Rb2CuTaSe4 (Fddd): calculated and measured properties

Volume. Calculations give 32.75 Å³/atom with DFT-PBE, 32.41 Å³/atom with DFT-HSE06, 29.85 Å³/atom with PET-OMat-S+D3(BJ) (machine-learned potential), 30.27 Å³/atom with r2SCAN+rVV10, 31.54 Å³/atom with DFT-r2SCAN and 30.09 Å³/atom with DFT-PBEsol. Experiment gives 31.01 Å³/atom (diffraction).